Computed values

DFT (r2SCAN) predicts that Y3CoRuAu4Si6 [I-4m2] has a formation energy from the elements of -0.7 eV atom⁻¹.

r2SCAN+D4 gives HfCu₂I₆ [P-3] a formation energy from the elements of -0.6 eV atom⁻¹.

r2SCAN+rVV10 predicts that BeCd₃Se₄ [P-43m] has a formation energy from the elements of -0.7 eV atom⁻¹.

PBE0 gives Ir₂Sc₅O₁₂ [C2/m] a formation energy from the elements of -2.6 eV atom⁻¹.

DFT (r2SCAN) gives Cd₂Hf₃B₄ [P-3m1] a formation energy from the elements of -0.7 eV atom⁻¹.

DFT (r2SCAN) predicts that Zn₇Zr₆Li [R-3] has a formation energy from the elements of -0.3 eV atom⁻¹.

r2SCAN+D4 predicts that TiNbSe4 [P2/m] has a formation energy from the elements of -1.1 eV atom⁻¹.

hybrid DFT (HSE06) gives Ta₂CuAgO₆ [C2/m] a formation energy from the elements of -2.2 eV atom⁻¹.

DFT (r2SCAN) gives TcReO₆ [Fm-3m] a formation energy from the elements of -1.6 eV atom⁻¹.

r2SCAN+U gives Ni₃₀BiLiO₃₂ [P4/mmm] a formation energy from the elements of -1.2 eV atom⁻¹.

r2SCANh predicts that Ti₇Ba₃₁NaPN₃₂ [P1] has a formation energy from the elements of -1.0 eV atom⁻¹.

DFT (r2SCAN) gives Se₈O₁₅ [C2] a formation energy from the elements of -0.6 eV atom⁻¹.

DFT (r2SCAN) gives NbKTeO₆ [Ima2] a formation energy from the elements of -2.0 eV atom⁻¹.

DFT (r2SCAN) predicts that TiZr₂Hf₂Si₄ [P4₁2₁2] has a formation energy from the elements of -0.9 eV atom⁻¹.

hybrid DFT (HSE06) gives Cu2ZnSnS4 [Pmn21] a formation energy from the elements of -0.6 eV atom⁻¹. Experiment gives Cu2ZnSnS4 (I-4) a formation enthalpy of -468 kJ/mol (at 298 K, by reaction calorimetry from simple sulphides).

DFT (r2SCAN) predicts that Al₁₂LaSrBaLi₄CsN₁₆ [I-4] has a formation energy from the elements of -1.3 eV atom⁻¹.

DFT (r2SCAN) gives SrZr2CN2 [P-3m1] a formation energy from the elements of -1.4 eV atom⁻¹.

r2SCAN+rVV10 gives Ti₂YCsO₆ [P4/mmm] a formation energy from the elements of -3.4 eV atom⁻¹.

DFT (r2SCAN) predicts that In₃DyO₆ [I2₁2₁2₁] has a formation energy from the elements of -2.3 eV atom⁻¹.

r2SCAN+rVV10 predicts that Rb₂TeO₂F₄ [I4/mmm] has a formation energy from the elements of -2.3 eV atom⁻¹.

DFT (r2SCAN) gives Zr₄RbO₂N₃ [R-3m] a formation energy from the elements of -2.1 eV atom⁻¹.

DFT (r2SCAN) gives trigonal IrTe₂ a formation energy from the elements of -0.3 eV atom⁻¹.

r2SCANh gives Mo₇Ba₂₄PoO₄₈ [P-1] a formation energy from the elements of -2.7 eV atom⁻¹.

hybrid DFT (HSE06) gives V₃Ca₅LiO₉ [P1] a formation energy from the elements of -2.7 eV atom⁻¹.